DFT results

When Ti2Nb3Te4 (C2/m) (spin-restricted) is calculated with r²SCAN, the volume is 22 Å³ per atom.
We ran r²SCAN+rVV10 on VTeF (Cmc21) and found that its density is 5.87 g/cm³, its energy above competing phases is 153 meV/atom and its cohesive energy is 4.42 eV/atom.
We ran RPBE against the same structure relaxed again on B8 magnesium telluride (compare: structure) and found that its energy in RPBE above the lower structure in its try's report is 85 meV per atom.
When CuNiO3 (Imm2) is calculated with r²SCAN, the energy of formation is -0.8 eV per atom.
When AgTiVO5 (Pmn21) is calculated with r²SCAN, the net moment is 0.0 μB per atom.
When Fe3Rh4 (R-3) is calculated with r²SCAN, the largest atomic moment is 3.44 μB, the magnetisation is 1.73 T, the size of the spin polarisation at Fermi level is 51 % and the lead of parallel spins over the best other order is 127 meV per magnetic atom.
When TiV2Se3 (P63/mmc) is calculated with r²SCAN+rVV10, the net moment is 0.0 μB per atom.
When Nb9O21(AsO4) (I-4) is calculated with r²SCAN+rVV10, the volume is 13 Å³ per atom.
We ran r²SCAN+rVV10 on Zn2OSe (P41212) and found that its volume is 17 Å³ per atom.
We ran HSE on CdBr2Cl3 (P-1) and found that its calculated least direct gap is 1.87 eV and its calculated band gap with spin-orbit coupling is 1.81 eV.
When MgPo (magnesium polonide) (Fm-3m) is calculated with r²SCAN, the net moment is 0.0 μB per atom.
We ran r²SCAN+rVV10 on Rb2PdCr2Se4 (Fmmm) and found that its energy of formation is -0.9 eV per atom.
We ran r²SCAN+U on KBaLaTi2ReO9 (P3m1) and found that its lead of parallel spins over the best other order is -141 meV per magnetic atom.
When Ni5P4 (pentanickel tetraphosphide) (R3m) is calculated with r²SCAN, the volume is 12 Å³ per atom. As measured, Ni5P4 (P63mc) has a volume of 12.20 Å³/atom (293 K, diffraction).
When Sc2V9O12 (P-3m1) is calculated with r²SCAN+U, the volume is 11 Å³ per atom.
We ran GGA-PBEsol on Mn3N (P-6m2) and found that its energy of formation is -0.3 eV per atom. Measurements on Mn3N (phase not stated) find a formation enthalpy of -31.2 kcal/mol (298 K).
When ZrRuO4 (P21/c) is calculated with r²SCAN, the net moment is 0.0 μB per atom.
We ran r²SCAN on YMgGaO4 (Pnma) and found that its net moment is 0.0 μB per atom.
We ran PET-MAD, harmonic, on a structure that the potential relaxed and DFT didn't on Ta4B3 (Cmcm) and found that its lowest optical phonon at Γ (negative if imaginary) by a learned potential is 116 cm⁻¹, its highest phonon at Γ without the LO shift by a learned potential is 662 cm⁻¹, its lowest phonon among the waves that double the cell (negative if imaginary) by a learned potential is 65 cm⁻¹, its most imaginary phonon (negative, or 0 if there is none) by a learned potential is 0 cm⁻¹, its top of the phonon spectrum by a learned potential is 679 cm⁻¹ and its mean phonon frequency by a learned potential is 333 cm⁻¹.
We ran r²SCAN on Rh4Zn3Sn (R-3m) and found that its bulk modulus is 192 GPa.
When epsilon-Ag3Sn (Pmmn) is calculated with r²SCAN+rVV10, the net moment is 0.0 μB per atom.
We ran r²SCAN on Nb4VTe4 (P2/m) and found that its energy of formation is -0.5 eV per atom.
When Sn(OH)Br (P21/c) is calculated with r²SCAN+rVV10, the volume is 19 Å³ per atom.
When MoO (P-1) is calculated with r²SCAN, the density is 7.67 g/cm³, the energy above competing phases is 92 meV/atom, the cohesive energy is 5.73 eV/atom and the states at Fermi level is 0.32 per eV per atom.
When KV4O8(PO4)·4H2O (P2/c) is calculated with r²SCAN+U, the net moment is 0.0 μB per atom.
When MgNi3P2 (Pmmn) is calculated with r²SCAN, the bulk modulus is 159 GPa.
We ran r²SCAN on Mg4TaN4 (R-3m) and found that its energy of formation is -0.9 eV per atom.
When a (111)-oriented surface of CaMn2Ge2H (P4/mmm) is calculated with r²SCAN, the work function is 4.2 eV.
We ran r²SCAN on Rh5AuC4 (C2/m) and found that its density is 10.25 g/cm³, its energy above competing phases is 109 meV/atom, its cohesive energy is 6.00 eV/atom and its states at Fermi level is 0.67 per eV per atom.
We ran r²SCAN on Mg2Cr5C3 (Pm) and found that its volume is 12 Å³ per atom.
We ran r²SCAN on Na5PI2 (R-3m) and found that its bulk modulus is 16 GPa.
We ran r²SCAN on Sr18Ni6O29 (Pmmm) (remark: the magnetic order is undecided) and found that its largest atomic moment is 0.71 μB, its magnetisation is 0.05 T, its size of the spin polarisation at Fermi level is 50 % and its lead of parallel spins over the best other order is 0.0 meV per magnetic atom.